Simulation summary

crystal, symmetry, case, method, V/N [A^3/atom], expt.
Cu₂Mn, Cmcm, -, MACE-MPA-0 (machine-learned potential), 12.8, -
BiWTi₂Zr₄, Amm2, -, MACE-MPA-0 (machine-learned potential), 20.9, -
HfAgZn2, Fm-3m, -, HSE12, 16.7, -
scheelite-type CaMoO4, I41/a, +1.6% biaxial strain in the (100) plane, SevenNet-0 (machine-learned potential), 13.8, "unstrained CaMoO4 (I41/a): volume 12.99 Å³/atom (298 K, diffraction)"
CdAgNaSeS, P3m1, -, r2SCAN, 22.9, -
CSi₇, P-4m2, uniaxial strain ε = +3% along [110], PBEsol, 17.5, -
GaFeCr₂N, P4/mmm, under biaxial strain of -1.2% in the (001) plane, MACE-MPA-0 (machine-learned potential), 10.8, -
In₄PdNi₃Sr₄, Pm, -, PBEsol, 22.9, -
NaSO₄, P-1, -, MACE-MPA-0 (machine-learned potential), 13.7, "volume 12.66 Å³/atom (150 K, diffraction)"
Hg₃BeS₄, P-43m, under biaxial strain of +2.4% in the (001) plane, HSE06, 22.9, -
BeSe2, Pnnm, at 4 GPa, PBE0, 16.7, -
NbV₂TiO₈, C222, -, SOGGA, 11.4, -
CaB2S4, Cccm, -, LAK, 18.3, -
W₅Ti₄Al, P4/mmm, -, TM, 15.6, -
Tl2PdS2, Cmc21, -, PBEsol, 23.7, -
RbNa₂AsF₆, Fm-3m, -, HSE06, 19.7, -
AgMoCa₂O₆, C2/m, -, r2SCAN, 13.0, -
AuHf₃N, Pm-3m, under biaxial strain of +2% in the (110) plane, rVV10, 17.8, -
AgNiBr₆, C2/m, -, r2SCAN+D3(BJ), 27.6, -
La₂Na₂SbCl₅, I4/mmm, pressure: 2 GPa, PET-OMat-S+D3(BJ) (machine-learned potential), 30.7, -
AgRuF₆, R-3, uniaxial strain ε = -2.4% along [0001], HSE06, 17.3, -
VNb₃Se₁₀, Pm, under biaxial strain of +1% in the (001) plane, rev-vdW-DF2, 25.9, -
Ba2HFBr2, P-4m2, -, MS2, 25.2, -
Ga₂AsBi, I-42d, pressure: 1.5 GPa, PET-OMAD-S (machine-learned potential), 26.0, -